Calculated properties

When LaSI [R-3m] is calculated with r2SCAN+rVV10, the magnetic moment is 0.00 μB per atom.
When ordered CdTe₀.₆Se₀.₄ [R3m, rhombohedral] (anion: Se) is calculated with rev-vdW-DF2, the energy of hydrolysis to H2Se is 0.51 eV per H₂O.
We ran hybrid DFT (HSE06) on ThSO₇Te [P2₁/c, monoclinic] and found that its calculated least direct gap is 5.89 eV and its calculated band gap with spin-orbit coupling is 5.76 eV.
We ran hybrid DFT (HSE06) on In₂BaTe₄ [I422, tetragonal] and found that its calculated band gap is 1.52 eV.
We ran DFT (r2SCAN) on elpasolite GdNaCs₂Cl₆ and found that its volume is 31.5 Å³ per atom.
We ran DFT (r2SCAN) on rhombohedral USrO₄ and found that its density is 7.86 g/cm³ and its cohesive energy is 6.55 eV/atom.
When CdLiKTe₂ [I4̄m2, tetragonal] is calculated with hybrid DFT (HSE06), the calculated band gap is 2.23 eV.
When LiF is calculated with DFT (LDA), the density is 2.88 g/cm³. In experiments on it, the density is 2.64 g/cm³ (NaCl type).
When Tl2BrCl [P21/m] is calculated with r2SCAN+rVV10, the density is 6.69 g/cm³ and the cohesive energy is 2.92 eV/atom.
When P₂Se₂S [Cm, monoclinic] is calculated with vdW-DF3-opt2, the volume is 24.8 Å³ per atom.
We ran r2SCAN+U on VCrO₃ [R32, rhombohedral] and found that its calculated least direct gap is 1.31 eV.
We ran HSEsol on CsRbSn2I6 [Imm2] and found that its volume is 45.5 Å³ per atom.
We ran DFT-PBEsol on RbBF₄ [Pnma, orthorhombic] (compare: elements) and found that its volume in PBEsol is 15.45 Å³ per atom and its formation energy in PBEsol is -3.053 eV per atom. In the lab, it shows a volume of 15.61 Å³/atom (diffraction) and a formation enthalpy of -1880 kJ/mol, or -3.247 eV/atom (298.15 K, National Bureau of Standards critical evaluation of thermochemical measurements).
We ran DFT (r2SCAN) on PbHf₃C₂ [P6₃/mmc, hexagonal] and found that its density is 13.20 g/cm³, its energy above competing phases is -31 meV/atom, its cohesive energy is 7.06 eV/atom and its states at Fermi level is 0.25 per eV per atom.
We ran DFT (r2SCAN) on CrCuKF₆ [P1̄, triclinic] and found that its density is 3.49 g/cm³, its energy above competing phases is 6 meV/atom and its cohesive energy is 4.20 eV/atom.
When Na2OsTaO6 [P21/c] is calculated with DFT (r2SCAN), the formation energy is -2.17 eV per atom.
We ran r2SCAN+U on PdCoF₄ [I4₁md, tetragonal] and found that its density is 5.19 g/cm³ and its energy above competing phases is 16 meV/atom.
When YAc2AlO6 [R-3] is calculated with hybrid DFT (HSE06), the volume is 13.5 Å³ per atom.
When ordered Ba₀.₅Sr₀.₅MnAs₂ [Pmn2₁, orthorhombic] is calculated with DFT (r2SCAN), the density is 5.36 g/cm³, the energy above competing phases is 15 meV/atom, the cohesive energy is 3.67 eV/atom and the states at Fermi level is 0.05 per eV per atom.
When Ca₂BN₅ [R3̄m, rhombohedral] is calculated with hybrid DFT (HSE06), the volume is 15.6 Å³ per atom.
We ran DFT (r2SCAN) on Ag₃LiF₆ [R3̄, rhombohedral] and found that its calculated band gap is 0.41 eV.
When SmCd2Ga2 [Imma] is calculated with DFT (r2SCAN), the formation energy is -0.43 eV per atom.
We ran r2SCAN+rVV10 on OsCs₂F₆ [P3̄m1, trigonal] and found that its formation energy is -2.57 eV per atom.
We ran r2SCAN+U on Ni₂KF₇ [Imma, orthorhombic] and found that its density is 3.60 g/cm³ and its energy above competing phases is 36 meV/atom.